| Formula | Symmetry | System | Method | Calculated Eg [eV] | observed |
|---|---|---|---|---|---|
| ZrGe₃(001) surface | No. 63 | thickness t = 5.7 Å | HISS | 0.00 | - |
| CaZnSi | No. 194 | - | MS-B86bl | 0.00 | - |
| Ca₂CdBi₂(100) surface | No. 36 | thickness t = 9.5 Å | DFT-HSE06 | 0.66 | - |
| PbAl₂TiO₆(001) surface | No. 15 | thickness t = 11.1 Å | DFT-HSE06 | 3.98 | - |
| KCuSe(11-20) surface | No. 194 | thickness t = 4.1 Å | DFT-PBEsol | 1.77 | - |
| lanthanum aluminate(010) surface | No. 15 | thickness t = 9.8 Å | TM | 2.81 | bulk LaAlO3 (perovskite): band gap 5.6 eV (d-state bandgap) |
| CaFAt | No. 129 | - | rVV10 | 2.79 | - |
| Ta₄W₄Mo₃ | No. 12 | - | HISS | 0.00 | - |
| In₂Al₂BAs₂P₃ | No. 8 | - | DFT-HSE06 | 1.37 | - |
| ordered Ba₀.₅Ca₀.₅As(11-20) surface | No. 187 | thickness t = 14.2 Å | HISS+SOC | 0.40 | - |
| Cd₃ZnSe₃Te | No. 8 | - | DFT-HSE06 | 1.32 | - |
| lanthanum cobaltite(001) surface | No. 62 | thickness t = 5.4 Å | DFT-HSE06 | 2.66 | bulk LaCoO3 (rhombohedral distorted perovskite, R-3c): band gap 0.6 eV |
| Co₂Fe₃Ni₃ | No. 99 | - | HSE03 | 0.00 | - |
| Cd2SSe | R3m | - | TM | 0.83 | - |
| NbRh | - | (101)-cut slab, film thickness ~11 Å | HSEsol | 0.00 | - |
| L12 NbRh₃(311) surface | - | thickness t = 5.8 Å | DFT-HSE06 | 0.00 | - |
| Zr₂Pt₂Ga(100) surface | No. 15 | thickness t = 8.8 Å | DFT (LDA) | 0.00 | - |
| Co₄Pt₃Ni(010) surface | No. 71 | thickness t = 3.7 Å | HISS | 0.00 | - |
| CaBi(10-10) surface | No. 194 | thickness t = 16.8 Å | SG4 | 0.00 | - |
| Zr4CoPd | P4/mcc | (110) surface, 9.1 Å film | DFT-HSE06 | 0.00 | - |
| Ti₂PtAgAl₂(11-20) surface | No. 187 | thickness t = 6.6 Å | optB88-vdW | 0.00 | - |
| Mg2Cd3S4Se | R3m | (11-20) surface, 4.1 Å film | HSE12s | 3.30 | - |
| W3GeSi5 | - | (110) film, about 9 Å thick, with Sn for the outermost Ge | DFT-HSE06 | 0.00 | - |
| MgHf₂Pt₄Zn(10-10) surface | No. 166 | thickness t = 3.9 Å | DFT-PBEsol | 0.00 | - |
| InAl₂P₂As | No. 186 | - | DFT-PBEsol | 0.79 | - |
| Ca₃Pd₂Au(110) surface | No. 123 | thickness t = 9.9 Å | r2SCAN+SOC | 0.00 | - |
| Mg₂GaAl₂ | No. 10 | - | MS-B86bl | 0.00 | - |
| TiMnIrGe | F-43m | - | DFT-HSE06 | 1.23 | - |
| PdCu₃(10-10) surface | No. 194 | thickness t = 9.0 Å | HISS | 0.00 | bulk PdCu3 (Fm-3m): band gap 0 eV (a metal, no gap) |
| Fr2NiH3F | Fmm2 | - | DD-r2SCANH | 4.90 | - |
| BaCaY4O8 | F-43m | - | DFT-PBEsol | 3.74 | - |
| titanium dichloride | No. 42 | two-dimensional crystal, thickness of 4 layers | HSE06+D3 | 1.34 | - |